Cu3AuIn5Sn3 [Cm] / MACE-MPA-0 (machine-learned potential) / formation energy: -0.05 eV/atom
orthorhombic CaYIr2Ga [Imm2] / PET-OMAD-S (machine-learned potential) / formation energy: -0.70 eV/atom
cubic YRhSb(110) surface [F-43m], 11.4 Å thick / DFT (PBEsol) / E_vac − E_F: 3.64 eV
Zn3Ta2O8 [C2/c] / DFT-LDA / computed largest energy gap near the Fermi level: 3.626 eV / computed electronic gap between occupied and empty levels: 3.626 eV; vs measured: band gap 4.5 eV (powder, UV-Vis diffuse reflectance)
hexagonal Y2Ir3Ga(10-10) surface [P6_3/mmc], 9.5 Å thick / HISS (remark: doubtful: it includes the strain energy of another functional's geometry) / surface energy per unit area: 2.05 J/m2
monoclinic Mo2S2SeTe [C2/m], freestanding sheet, number of layers: 3 / optB86b-vdW (remark: doubtful) / VBM depth below vacuum: 4.81 eV
monoclinic Bi3InSe6 [P2_1/m] / DFT (PBEsol) / formation energy: -0.32 eV/atom
rhombohedral SrMgNiGa(11-20) surface [R3m], 4.2 Å thick / MS-PBEl (remark: doubtful: it includes the strain energy of another functional's geometry) / surface energy per unit area: 0.82 J/m2
Zr2V3Pt [P63/mmc] / DFT (PBEsol) / bulk elastic modulus: 182 GPa
L12 PtNi3, Al incorporated on the Pt sublattice (Al_Pt), 1 in every 8 substituted / DFT (PBEsol) / substitutional energy: -1.31 eV
B1 GaN, Br incorporated on the N sublattice (Br_N), 1 in every 27 substituted / DFT (r2SCAN) / substitutional energy: 5.35 eV
triclinic SrLaO [P-1], neutral Sr monovacancy (V_Sr) (12-fold site), 36-atom host supercell / hybrid DFT (HSE06) / density of states within about 0.4 eV of the Fermi energy: 0.711 states/eV per atom
monoclinic ScSe2 [C2/m] / DFT (r2SCAN) / mean atomic volume: 24.5 A^3/atom
Sn2Ge2SeTe3 [R3m], Li substituting for Ge (next to 3 Se and 3 Te), 1 in 8 / hybrid DFT (HSE06) / computed largest energy gap near the Fermi level: 0.392 eV / computed electronic gap between occupied and empty levels: 0.000 eV
cubic Ba2HoNbO6(110) surface [Fm-3m], 5.9 Å thick / DFT (r2SCAN) / maximum atom-resolved spin moment: 3.884 Bohr magnetons
Nb6PtAg [Pm-3], Au substituting for Pt, 1 in 4 / BEEF-vdW / density of states within about 0.4 eV of the Fermi energy: 1.125 states/eV per atom
HfZr2S6, sheet / DFT (r2SCAN) / electron affinity (EA): 5.18 eV
trigonal InSiTe3 [P-31m], Li incorporated on the In sublattice (Li_In), 1 in every 6 substituted / PET-OMAD-S+D3(BJ) (machine-learned potential) / substitutional energy: -0.23 eV
tetragonal YPd2Sn2 [P4/nmm] / PET-OMat-S (machine-learned potential) / C44: 19.31 GPa / ν_H: 0.417 / speed of sound (longitudinal, polycrystalline): 3.756 km s⁻¹ / polycrystalline shear wave velocity: 1.414 km s⁻¹ / Debye temperature (elastic): 170.4 K
MgRuGa [Amm2], (100) surface, 10.5 Å film / DFT (r2SCAN) / density of states within about 0.2 eV of the Fermi energy: 0.507 states/eV per atom
Sc2HfGe2 [P4/mbm] / r2SCAN+SOC / density of states within about 0.2 eV of the Fermi energy: 0.810 states/eV per atom
MgGeSb2 [P3m1], (11-20) surface, 8.9 Å film / DFT (PBEsol) / VBM depth below vacuum: 4.72 eV
rhombohedral CaNi2P2O8 [R-3], neutral O monovacancy (V_O) (1-fold site), 52-atom cell, chemical potentials of the pure elements / r2SCAN+rVV10 (remark: doubtful: it includes the strain energy of another functional's geometry) / formation enthalpy: 4.42 eV
orthorhombic LaFeSi2 [Cmcm] / hybrid DFT (HSE06) (remark: doubtful: it includes the strain energy of another functional's geometry) / formation energy: -0.37 eV/atom
rhombohedral La2CoAlO6 [R-3], Mg incorporated on the Co sublattice (Mg_Co), 1 in every 4 substituted / DFT (PBEsol) / net spin magnetic moment per cell: 1 Bohr magnetons / maximum atom-resolved spin moment: 0.259 Bohr magnetons
CaYSeS [R3m], neutral Se vacancy, 28-atom cell / DFT (PBEsol) / density of states within about 0.4 eV of the Fermi energy: 0.367 states/eV per atom
Th2NAsO [P3m1], C substituting for N, 1 in 6 / DD-RSH-CAM / computed largest energy gap near the Fermi level: 0.715 eV / computed electronic gap between occupied and empty levels: 0.535 eV / net spin magnetic moment per cell: 1 Bohr magnetons / maximum atom-resolved spin moment: 0.325 Bohr magnetons
tetragonal CaPd4Sn2 [I4/mcm] / DFT (PBEsol) / density of states within about 0.4 eV of the Fermi energy: 0.395 states/eV per atom
triclinic AgNiSO4F [P-1], neutral Ni monovacancy (V_Ni) (site 1 of 2), 32-atom cell, chemical potentials of the pure elements / hybrid DFT (HSE06) (remark: doubtful: it includes the strain energy of another functional's geometry) / formation enthalpy: 6.25 eV
cubic Na3NbSe4 [I-43m] / hybrid DFT (HSE06) / formation energy: -1.08 eV/atom
D023 ZrAl3(100) surface [I4/mmm], 8.0 Å thick / EAM (force field) / surface energy per unit area: 1.02 J/m2
Mg2Zn3S4Se [Imm2] / MACE-MPA-0+D3(BJ) (machine-learned potential) / bulk elastic modulus: 67 GPa